carbon dioxide (CO2) [Cc, no. 9] by evGW0@r2SCAN => calculated band gap 10.94 eV
In4Al2NAs5 [P3m1, no. 156], 4.5 GPa by revM06 => calculated band gap 1.36 eV
SnGeCSi5 [P222, no. 16], -3% axial strain in the [001] direction by DFT (PBEsol) => calculated band gap 0.00 eV
K2NiF4-type rubidium tetrafluorozincate by DD-PBE0 => calculated band gap 9.60 eV
CdPb2O2Cl2 [C2/m, no. 12] by HSE06 hybrid DFT => calculated band gap 3.35 eV
MgCd2Zn3Te6 [Cm, no. 8], (010) in-plane biaxial strain of -2.25%, no out-of-plane cell relaxation by r2SCAN meta-GGA => calculated band gap 1.56 eV
UMn2Ge2 [I4/mmm, no. 139], +3.6% biaxial strain parallel to (001) by r2SCAN meta-GGA => calculated band gap 0.00 eV; vs experiment: unstrained UMn2Ge2 (I4/mmm): band gap 0 eV (a metal, no gap)
LaCoSn4 [Cmcm, no. 63], in the unit cell of LaCoIn4 by r2SCAN meta-GGA => calculated band gap 0.00 eV
Pd2AuTe6 [P-31m, no. 162] by HSE06 hybrid DFT => calculated band gap 0.00 eV
La4HfZrO10 [Amm2] by HSE06 hybrid DFT => calculated band gap 5.10 eV
CaRhFeP2 [I-4m2] by r2SCAN+SOC => calculated band gap 0.00 eV
Ni2Ag2In5Bi [P3m1, no. 156] by SG4 => calculated band gap 0.00 eV
InSb [Cmcm], -1% biaxial strain in the (100) plane by HSE06 hybrid DFT => calculated band gap 0.00 eV; vs experiment: unstrained InSb (cubic, F-43m): band gap 0.18 eV (300 K)
PdNiCuSn [Pmmm, no. 47] by HSE06 hybrid DFT => calculated band gap 0.00 eV
ordered Cd0.125Mg0.875S0.75Se0.25 [P3m1, no. 156], +1% biaxial strain parallel to (0001) by HSE06 hybrid DFT => calculated band gap 3.43 eV
ordered PbMgS0.5Se1.5 [P4mm, no. 99], 3 GPa by M06-HF => calculated band gap 5.94 eV
MoAsF6 [R-3, no. 148] by WC => calculated band gap 1.48 eV
Sr2Pd2Al [Fdd2, no. 43], +2% biaxial strain parallel to (001) by r2SCAN meta-GGA => calculated band gap 0.00 eV
zirconium germanate (ZrGeO4) [C2/m, no. 12] by evGW0@r2SCAN => calculated band gap 6.22 eV
Mg4SeSTe2 [C2] by HSE06 hybrid DFT => calculated band gap 3.26 eV
Fe3Co3Cu4 [P3m1, no. 156], in the unit cell of Fe3Co3Pd4 by vdW-DF2 => calculated band gap 0.00 eV
tricobalt nitride (Co3N) [P6322, no. 182], -1.6% biaxial strain parallel to (10-10) by HSEsol => calculated band gap 0.00 eV
GaB2N2As [Fmm2, no. 42] by HSE06 hybrid DFT => calculated band gap 1.54 eV
Cs2Cu2CrTe4 [C2/m, no. 12] by HSE06 hybrid DFT => calculated band gap 0.00 eV
HfSnMgN [Cmcm, no. 63], in the unit cell of HfSnZnN by HSE06 hybrid DFT => calculated band gap 0.00 eV
Li2ZnBr2I2 [P1, no. 1], +1% axial strain in the [010] direction by PBEsol+U => calculated band gap 3.41 eV
InGaN2 [R3m], +3.6% shear strain between [11-20] and [1-100] by DFT (PBEsol) (remark: doubtful: the gap is so narrow that the bands may be crossed or inverted) => calculated band gap 0.10 eV; vs experiment: In0.5Ga0.5N (alloy, wurtzite, P63mc): band gap 1.75 eV (film, 295 K, optical absorption)
Rh8Fe [I4/mmm], at 4 GPa by BEEF-vdW => calculated band gap 0.00 eV
FeRuIr4 [P2/m] by PBEsol+DMFT => calculated band gap 0.00 eV
Sr2PtCd3Ga4 [P-4m2], on the lattice of Sr2PtZn3Ga4 by HSE06 hybrid DFT => calculated band gap 0.00 eV
sulfur (S) [P21/c, no. 14], 6 GPa by GW (G₀W₀@r2SCAN) => calculated band gap 2.83 eV; vs experiment: S (Fddd) at ambient pressure: band gap 2.5 eV
ScPtPdCu [Pmmm] by WC => calculated band gap 0.00 eV